Calculated properties

- (101) ordered Mg₀.₅Hg₀.₅Te surface (space group I-42d, #122): DFT-r2SCAN surface energy 0.34 J/m²
- CdSeO₃ (space group Pnma, #62): r²SCAN+rVV10 net magnetic moment 0.00 μB per atom
- SiSe (space group Pnma, #62): r²SCAN, of the electrons alone, at long wavelengths birefringence 0.413, refractive index 3.879
- Hg₃BeS₄ (space group I-42m, #121): DFT-r2SCAN shear modulus 22 GPa, Young's modulus 60 GPa
- TiNb₃C₄ (space group Cmmm, #65): DFT-r2SCAN resistivity at 300 K of a square wire 8 nm wide in r2SCAN, with any correction for spin-orbit coupling 27.7 μΩ cm, Drude lifetime of the electrons at 300 K 5.2 fs, phonon-limited resistivity at 77 K by Ziman's formula in r2SCAN, with any correction for spin-orbit coupling 2.24 μΩ cm, plasma energy in r2SCAN 6.46 eV, rise of the phonon-limited resistivity with temperature at 300 K in r2SCAN, with any correction for spin-orbit coupling 0.429 % per K, ratio of the highest to the lowest resistivity by direction in r2SCAN, with any correction for spin-orbit coupling 1.00
- Fe₅GeB₂ (space group I4/mcm, #140): DFT-r2SCAN shear modulus 114 GPa, Young's modulus 286 GPa
- Cd3BeS4 (space group Pmn21), (210) surface: DFT-r2SCAN surface energy 0.44 J/m²
- Sr₃Lu₄O₉ (space group R3, #146): DFT-r2SCAN formation energy -3.50 eV per atom
- Y4Te2SeS4 (space group C2/m): DFT-HSE06 computed band gap 2.18 eV
- (310) Zr₂N surface (space group P4₂/mnm, #136): DFT-r2SCAN work function 3.75 eV
- TiCoPt₂ (space group P4/mmm, #123): DFT-r2SCAN formation energy -0.76 eV per atom
- Cs₃TmS₃ (space group C2/m, #12): r²SCAN+rVV10 density 4.04 g/cm³, energy above competing phases 49 meV/atom
- Pd3Ge4 (space group R-3m), (10-14) surface: DFT-PBEsol surface energy 0.94 J/m²
- orthorhombic ZnSiN₂: the Bethe-Salpeter equation for an X-ray absorption spectrum (on r²SCAN's bands) (remark: at one of N's 2 sites) cross-section at the first peak of the N K edge by the Bethe-Salpeter equation 2.36 Mb
- rock-salt MnO (space group Fm-3m, #225), temperature: 300: DFT-HSE06 (remark: without scattering by spins) lattice thermal conductivity in its best direction at 300 K by the Boltzmann equation in HSE06 12.81 W/(m K), mean lattice thermal conductivity with one isotope of each element at 300 K by the Boltzmann equation in HSE06 12.82 W/(m K), lattice thermal conductivity along a at 300 K by the Boltzmann equation in HSE06 12.81 W/(m K), lattice thermal conductivity along b at 300 K by the Boltzmann equation in HSE06 12.81 W/(m K), lattice thermal conductivity along c at 300 K by the Boltzmann equation in HSE06 12.81 W/(m K) [observed: thermal conductivity = 11 W/(m K) (298 K)]
- KRuF₆ (space group R-3m, #166): DFT-r2SCAN largest atomic moment 1.62 μB, magnetisation 0.00 T, lead of parallel spins over the best other order -3 meV per magnetic atom
- Cu2CdGeTeSe3 (space group Cm): B3LYP net magnetic moment 0.00 μB per atom
- SrPdTeO₆ (space group P312, #149): DFT-HSE06 lattice thermal conductivity along a at 300 K by the Boltzmann equation in HSE06 14.45 W/(m K), lattice thermal conductivity along b at 300 K by the Boltzmann equation in HSE06 14.45 W/(m K), lattice thermal conductivity along c at 300 K by the Boltzmann equation in HSE06 4.84 W/(m K), free path beyond which half of the heat is carried at 300 K by the Boltzmann equation in HSE06 36.0 nm, mean lattice thermal conductivity with one isotope of each element at 300 K by the Boltzmann equation in HSE06 11.48 W/(m K), share of the heat-carrying phonons' scattering that is by four-phonon collisions at 300 K by the Boltzmann equation in HSE06 5.8 %
- Zr2Co2Ga (space group Immm): DFT-r2SCAN largest atomic moment 1.03 μB, magnetisation 0.23 T, size of the spin polarisation at Fermi level 24 %, lead of parallel spins over the best other order 18 meV per magnetic atom
- RbIF₄ (space group I4/mcm, #140): G0W0@r²SCAN computed least direct gap by G0W0, before the exciton 7.10 eV
- (0001) Tm₃CrO₆ surface (space group R-3, #148): DFT-r2SCAN (remark: may be polar) surface energy 1.68 J/m²
- Pb₇TeBr₁₂ (space group R-3, #148): r²SCAN+rVV10 net magnetic moment 0.00 μB per atom
- (010) V₂WO₈ surface (space group Cm, #8): DFT-r2SCAN ionization potential 7.21 eV
- Hf2Te (space group C2/m): DFT-r2SCAN spin polarisation of the current, negative for the minority spin 0.00 %, lowest plasma frequency of any direction 1.50 eV, highest plasma frequency of any direction 2.88 eV, resistivity times mean free path 32.3 10⁻¹⁶ Ω m², resistivity times mean free path, along the best axis 19.5 10⁻¹⁶ Ω m², resistivity times mean free path, along the worst axis 56.9 10⁻¹⁶ Ω m²
- NiAuBi₂ (space group P-3m1, #164): DFT (LDA) formation energy -0.07 eV per atom
- Sc₃TlO (space group Pm-3m, #221): r²SCAN+rVV10 net magnetic moment 0.00 μB per atom
- (0001) Re₂N surface (space group P6₃/mmc, #194): DFT-PBEsol surface energy 1.37 J/m²
- AlSiCN (space group P3m1): phonons at Γ and the response to a field (r²SCAN) static permittivity, as AMSET was given it 9.4, polar phonon's effective energy 114 meV
- B31 RhGe: DFT-r2SCAN formation energy -0.56 eV per atom [observed: formation enthalpy = -113.8 kJ/mol (direct synthesis calorimetry)]
- Cs₂Se (space group Pnma, #62): r²SCAN+rVV10 net magnetic moment 0.00 μB per atom
- Y₃CoO₆ (space group R-3, #148): DFT-HSE06 computed least direct gap 4.51 eV
- MgMnO₃ (space group R-3, #148): r²SCAN+U, with HSE06's ε∞ static dielectric constant 11.9